compound	space group	experiment	functional	volume [Å³/atom]
silicon carbide	Pmma	SiC (R3m): volume 10.33 Å³/atom (diffraction)	Tersoff (force field)	10.6
ZnMgGe₂O₆	Cm	-	PBE	11.6
InScY₂N₄	Cm	-	MACE-MPA-0 (machine-learned potential)	13.5
B2 NiAl	-	volume 11.96 Å³/atom (diffraction)	EAM (force field)	11.4